DFT (LDA) predicts that LiCaBi (F-43m) has a volume of 29 A^3/atom.
PET-OMat-S+D3(BJ) (machine-learned potential) predicts that Ga2TeSe (R3m) has a formation energy per atom of -0.4 eV/atom.
GFN1-xTB (tight binding) gives 2H-silver (remark: without LO-TO splitting) a highest-frequency Γ mode without LO–TO splitting of 164 1/cm.
DFT-PBE predicts that In3GaNAs3 (Pm) has a lowest zone-centre optic mode frequency (negative when imaginary) of 44.53 1/cm.
DFT-PBEsol predicts that La2PtTiO6 (P4/mmm) (at 6 GPa) has a calculated band gap of 0.0 eV.
DFT-PBE predicts that LiNaClBr (R3m) has a lowest zone-centre optic mode frequency (negative when imaginary) of 77.51 1/cm and a mean clamped-ion dielectric constant of 2.898.
DFT-PBE predicts that sulvanite-type copper tantalum selenide (P-43m) (-0.5% uniaxial strain along [111]) has a lattice parameter a of 5.714 angstrom, a calculated density of 6.119 g cm⁻³, a mean NN distance of 2.463 angstrom, a shortest Ta nearest-neighbour distance of 2.461 angstrom and a longest Ta–neighbour distance in the first coordination sphere of 2.461 angstrom. Experiment gives unstrained Cu3TaSe4 (P-43m) a = 5.662 Å (powder, X-ray diffraction).
hybrid DFT (HSE06) gives Y3InN4 (R-3m) a calculated band gap of 1.9 eV.
DFT-PBE predicts that MnP-type nickel monosilicide (Pnma) has a volume of 12 A^3/atom. In experiments on NiSi (Pnma), the volume is 12.09 Å³/atom (diffraction).
DFT-PBEsol gives CdZnO2 (R3m) (+3.38% shear strain between [11-20] and [0001]) a strain energy of 0.853 meV per atom and a shear stress τ of 0.583 GPa.
DFT (r2SCAN) gives an atomically thin sheet of AuBr (gold(I) bromide) a mean 2D Young's modulus of 12.54 N/m.
DFT-PBEsol predicts that Pt2GeSi (P21) has a Pt-site bond length averaged over the 13 nearest neighbours of 2.955 angstrom.
DFT-PBEsol predicts that HfTiNbN3 (I4mm) (+1% uniaxial strain along [110]) has a volume of 11 A^3/atom.
DFT (r2SCAN) gives HfSiO (P4/nmm) (remark: doubtful) a density of states within about 0.2 eV of the Fermi energy of 0.140 states/eV per atom.
DFT (LDA) predicts that Re3B (Cmcm) (-2.25% biaxial strain in the (001) plane) has a density of states within about 0.2 eV of the Fermi energy of 0.537 states/eV per atom, a strain energy of 24.10 meV per atom and a direction-averaged in-plane stress σip (positive for tension) of -14.48 GPa.
MACE-MPA-0 (machine-learned potential) gives CrSi2 (chromium disilicide) (Fm-3m) a volume of 14 A^3/atom. Measurements on CrSi2 (P6422) find a volume of 12.02 Å³/atom (diffraction).
MACE-MPA-0 (machine-learned potential) gives CuAlCr4S8 (F-43m) a formation energy per atom of -0.8 eV/atom.
revPBE gives CoCuIn3 (P3m1) (-1% biaxial strain in the (11-20) plane) a density of states within about 0.2 eV of the Fermi energy of 0.408 states/eV per atom.
PET-OMAD-S (machine-learned potential) gives Nb2O5 (Pmmn) a volume of 14 A^3/atom. Experimentally, Nb2O5 (C2/c) has a volume of 11.91 Å³/atom (diffraction).
DFT (r2SCAN) gives fcc nickel a volume of 11 A^3/atom. As measured, it has a volume of 10.94 Å³/atom (293 K, diffraction).
DFT-PBEsol gives Ta5TiC6 (Cmmm) (+1.5% uniaxial strain along [100], other dimensions held) a strain energy of 5.006 meV per atom and a σ_uniaxial (tensile > 0) of 10.05 GPa.
DFT-PBEsol gives V3PdZn8 (P4/mmm) (remark: not the ground state; doubtful) a total magnetic moment per atom of 0.1 μB per atom.
DFT-PBE gives rock-salt gallium arsenide (remark: doubtful: it includes the strain energy of another functional's geometry) an energy relative to zinc blende of 329.8 meV per atom.
DFT-PBEsol predicts that B20 manganese monosilicide (P213) (-2.25% biaxial strain in the (001) plane) has a total magnetic moment per atom of 0.4 μB per atom. In the lab, unstrained MnSi (P213) shows a saturation moment per atom of 0.2 μB (below Curie temperature).